compound  space group  case  experiment  theory  remark  result
gallium aluminum nitride Ga$_{5}$AlN$_{6}$  P3m1  -  -  DFT-PBEsol  -  lattice constant a 3.171 Å; lattice constant c 15.47 Å; density 5.667 g/cm³; mean distance to the nearest neighbour 1.931 Å
ilmenite magnesium metatitanate  -  under uniaxial strain of -3% in the [11$\bar{2}$0] direction  unstrained MgTiO3 (geikielite, ilmenite type, R-3): a = 5.054, c = 13.898 Å (299 K, X-ray diffraction); unstrained MgTiO3 (rhombohedral, R-3): density = 3.84 g/cm³  DFT-PBEsol  -  lattice constant a 5.062 Å; lattice constant c 13.94 Å; density 3.957 g/cm³; mean distance to the nearest neighbour 1.888 Å; shortest distance from Mg to its first shell of neighbours 2.019 Å; longest distance from Mg to its first shell of neighbours 2.180 Å
chromium niobium nitride Cr$_{3}$Nb$_{2}$N$_{5}$  R$\bar{3}$m  at 3 gigapascals  -  DFT (LDA)  -  lattice constant a 3.004 Å; lattice constant c 34.29 Å; density 7.655 g/cm³; mean distance to the nearest neighbour 2.036 Å; mean distance from the Cr site to its 6 nearest neighbours 2.032 Å
kesterite-type copper zinc tin sulfide  -  under uniaxial strain of -1.5% in the [001] direction  unstrained Cu2ZnSnS4 (I-4): a = 5.419, c = 10.854 Å (powder, stoichiometric, cooled at 1 K/h); unstrained Cu2ZnSnS4 (tetragonal, I-4): density = 4.49 g/cm³ (directly measured density)  DFT-PBEsol  -  lattice constant a 5.408 Å; lattice constant c 10.60 Å; density 4.707 g/cm³; mean distance to the nearest neighbour 2.300 Å; shortest distance from Cu to its first shell of neighbours 2.272 Å; longest distance from Cu to its first shell of neighbours 2.274 Å
ordered W$_{0.5}$Mo$_{0.5}$N  P$\bar{3}$m1  under uniaxial strain of +1% in the [0001] direction  -  DFT-PBEsol  -  lattice constant a 2.822 Å; lattice constant c 5.758 Å; density 12.87 g/cm³; mean distance to the nearest neighbour 2.172 Å; shortest distance from W to its first shell of neighbours 2.170 Å; longest distance from W to its first shell of neighbours 2.170 Å
molybdenum cobalt nickel silicide Mo$_{2}$CoNiSi$_{2}$  R$\bar{3}$m  -1% (0001) biaxial strain  -  DFT-PBEsol  -  lattice constant a 3.935 Å; lattice constant c 18.95 Å; density 7.169 g/cm³; mean distance to the nearest neighbour 2.388 Å; shortest distance from Co to its first shell of neighbours 2.390 Å; longest distance from Co to its first shell of neighbours 2.399 Å
ordered WS$_{0.5}$Se$_{1.5}$  -  two-dimensional structure  -  DFT-r2SCAN  -  lattice constant a 3.282 Å; lattice constant b 5.681 Å; mean distance to the nearest neighbour 2.472 Å; height between the outermost atoms 3.378 Å; shortest distance from Se to its first shell of neighbours 2.529 Å; longest distance from Se to its first shell of neighbours 2.545 Å
intermetallic Hf$_{9}$Mn$_{8}$Ni$_{3}$  I4/m  -  -  DFT-PBE  -  lattice constant a 9.862 Å; lattice constant c 6.344 Å
In3GaSbP3  R3m  -1.5% biaxial strain in the (0001) plane  -  DFT (LDA)  -  lattice constant a 8.175 Å; lattice constant c 10.34 Å; density 5.236 g/cm³; mean distance to the nearest neighbour 2.456 Å; shortest distance from Sb to its first shell of neighbours 2.572 Å; longest distance from Sb to its first shell of neighbours 2.690 Å
gamma-TiH  P42/mmc  -  -  DFT-PBE  -  lattice constant a 2.949 Å; lattice constant c 4.597 Å; density 4.061 g/cm³; mean distance to the nearest neighbour 1.869 Å; shortest distance from Ti to its first shell of neighbours 1.869 Å; longest distance from Ti to its first shell of neighbours 1.869 Å
In3Al3As2Sb4  Cm  +1.5% uniaxial strain along [001]  -  DFT-PBE  -  lattice constant a 19.16 Å; lattice constant b 4.437 Å; lattice constant c 9.043 Å; density 4.731 g/cm³; mean distance to the nearest neighbour 2.672 Å; shortest distance from Al to its first shell of neighbours 2.599 Å
Sb$_{2}$Co$_{2}$Al$_{2}$O$_{9}$  Pbam  -  -  PBE+U  -  lattice constant a 7.781 Å; lattice constant b 7.922 Å; lattice constant c 5.786 Å
NbW$_{3}$S$_{7}$Se  Pm  under uniaxial strain of -0.75% in the [010] direction  -  PBE+D3(BJ)  -  lattice constant a 5.567 Å; lattice constant b 3.182 Å; lattice constant c 12.07 Å; density 7.359 g/cm³; mean distance to the nearest neighbour 2.421 Å; shortest distance from S to its first shell of neighbours 2.405 Å
ordered W$_{0.5}$Mo$_{0.5}$GeSi  P4mm  -  -  DFT-r2SCAN  -  lattice constant a 3.265 Å; lattice constant c 8.002 Å; density 9.366 g/cm³; mean distance to the nearest neighbour 2.619 Å
indium gallium nitride InGa$_{2}$N$_{3}$  P6$_{3}$mc  -1.5% (0001) biaxial strain  -  DFT-PBE  -  lattice constant a 3.286 Å; lattice constant c 16.53 Å; density 6.367 g/cm³; mean distance to the nearest neighbour 1.985 Å; shortest distance from N to its first shell of neighbours 1.939 Å; longest distance from N to its first shell of neighbours 2.191 Å
tsumoite (bismuth monotelluride)  -  -  a = 6.47 Å (298 K), density = 8.16 g/cm³ (tsumoite, hexagonal)  PBE+D3(BJ)  -  lattice constant a 4.425 Å; lattice constant c 23.83 Å; density 8.299 g/cm³; mean distance to the nearest neighbour 3.102 Å; shortest distance from Bi to another atom 3.061 Å
SrZrO$_{3}$ (SZO)  Pnma  under uniaxial strain of -1.5% in the [010] direction  SrZrO3 (Pnma): a = 5.804, b = 8.213, c = 5.808 Å (powder X-ray diffraction, on the paper's own axes); unstrained SrZrO3 (Pnma): density = 5.48 g/cm³  DFT-PBEsol  -  lattice constant a 5.833 Å; lattice constant b 8.040 Å; lattice constant c 5.784 Å; density 5.555 g/cm³; mean distance to the nearest neighbour 2.163 Å; shortest distance from Zr to its first shell of neighbours 2.070 Å
ordered Sn$_{0.5}$Si$_{0.5}$O$_{2}$  Cmmm  -1% (001) biaxial strain  -  DFT-PBEsol  -  lattice constant a 6.216 Å; lattice constant b 6.371 Å; lattice constant c 2.977 Å; density 5.938 g/cm³; mean distance to the nearest neighbour 1.835 Å; shortest distance from Si to its first shell of neighbours 1.752 Å
ordered Ta$_{0.4}$Nb$_{0.6}$N  C2/m  at 4 gigapascals  -  DFT-r2SCAN  -  lattice constant a 10.31 Å; lattice constant b 3.072 Å; lattice constant c 7.839 Å; density 11.10 g/cm³; mean distance to the nearest neighbour 2.150 Å; shortest distance from N to its first shell of neighbours 2.114 Å
palladium nickel germanide PdNiGe$_{2}$  P2$_{1}$/m  -  -  DFT-PBEsol  -  lattice constant a 5.521 Å; lattice constant b 3.506 Å; lattice constant c 5.988 Å; density 8.893 g/cm³; mean distance to the nearest neighbour 2.386 Å; β of the conventional cell 90.31 °
vanadium hafnium iridium oxide VHf$_{2}$IrO$_{8}$  Imm2  at 10 gigapascals  -  DFT-r2SCAN  -  lattice constant a 6.608 Å; lattice constant b 6.541 Å; density 9.223 g/cm³; mean distance to the nearest neighbour 1.927 Å; mean distance from the Hf site to its 6 nearest neighbours 2.050 Å
Ge$_{2}$BiGaTe$_{5}$  P3m1  P3m1 chemical order, 20% hetero-pairs  -  rev-vdW-DF2  -  lattice constant a 4.223 Å; lattice constant c 16.90 Å; density 6.756 g/cm³; mean distance to the nearest neighbour 2.937 Å
Cu$_{2}$SO$_{4}$ (cuprous sulfate)  -  two-dimensional structure  -  DFT-PBE  doubtful  lattice constant a 4.720 Å
2H-NbS2  P63/mmc  at 6 GPa  NbS2 (2H, P63/mmc) at ambient pressure: a = 3.31, c = 11.89 Å; NbS2 (hexagonal, P63/mmc) at ambient pressure: density = 4.41 g/cm³  PBE+D3(BJ)  -  lattice constant a 3.245 Å; lattice constant c 11.30 Å; density 5.063 g/cm³; mean distance to the nearest neighbour 2.441 Å; shortest distance from S to its first shell of neighbours 2.441 Å; longest distance from S to its first shell of neighbours 2.441 Å